In experiments on Ba2PdO3 (Immm), the volume is 17.39 Å³/atom (diffraction).
Q: What does GGA-PBEsol give for orthorhombic Ba2PdO3 in Immm?
A: The volume is 17.0 Å³ per atom.

Task: estimate the HSE result for the (11-20) surface of Cd2Hg3S2Te3 in R3m (6.6 Å film).
Answer: ionization energy 5.67 eV

Task: estimate the optPBE-vdW result for the (100) surface of monoclinic Pd4Au3Sn2 in C2/m (8.4 Å thick film).
Answer: density of states within about 0.2 eV of the Fermi level 0.446 states/eV per atom

Q: What does HSE give for the (101) surface of tetragonal ordered Hf2Ge0.5Si0.5 in P4/mcc (10.2 Å thick film)?
A: The computed band gap is 0.00 eV.

Q: What does OFR2 give for monoclinic ordered LaAlSi0.5Ge0.5O5 in C2?
A: The volume is 11.6 Å³ per atom.

Q: What does GGA-PBEsol give for a neutral Si vacancy (V_Si) (next to 4 Ge) in tetragonal SnSi4CGe4 in I-4m2 (50-atom supercell)?
A: The mean outward shift of the defect site's first shell of neighbours is -0.536 Å and the largest shift of a host atom is 1.817 Å.

Q: What does r²SCAN give for the (010) surface of PtSn4-type IrSn4 (11.5 Å thick film)?
A: The surface energy is 0.67 J/m².

Task: estimate the SevenNet-l3i5 (machine-learned potential) result for orthorhombic Rh3Cu4Ni in Cmmm.
Answer: volume 12.8 Å³ per atom

Q: What does GGA-PBEsol give for tetragonal ordered CsBa0.5Sr0.5TeF in P4mm?
A: The electron effective mass is 1.06 electron masses.

Q: What does r²SCAN give for the (11-20) surface of Sc4GaC2Sb in P-6m2 (6.6 Å film)?
A: The density of states within about 0.2 eV of the Fermi level is 0.192 states/eV per atom.

Task: estimate the HSE result for triclinic SrAs2Se2S2 in P1.
Answer: energy of mixing from SrAs2S4 and SrAs2Se4 in the P1 structure -5.571 meV/atom

Q: What does GGA-PBEsol give for a neutral Ti-on-Cu antisite (Ti_Cu) (site 2 of 2) in monoclinic TiCu6Al6 in C2/m (26-atom supercell)?
A: The density of states within about 0.4 eV of the Fermi level is 0.413 states/eV per atom.

Q: What does PET-OMat-S (machine-learned potential) give for rhombohedral ordered In0.2Ga0.2Al0.6P in R3m?
A: The bulk modulus is 76 GPa.

Task: estimate the WC result for the (100) surface of tetragonal AgSbS2 in P4mm (5.5 Å thick film) (remark: doubtful: it includes the strain energy of another functional's geometry).
Answer: surface energy 0.19 J/m²

Q: What does r²SCAN give for a neutral C vacancy (V_C) in hexagonal Zr3C2Si in P63/mmc (supercell size: 36 atoms, reference: pure elements)?
A: The formation energy is 2.61 eV.

Task: estimate the GGA-PBEsol result for a neutral Sb vacancy (V_Sb) (site 2 of 2) in monoclinic Cs4Sb2O5 in Cm (44-atom supercell).
Answer: computed widest gap near the Fermi level 2.202 eV and computed gap between filled and empty levels 0.028 eV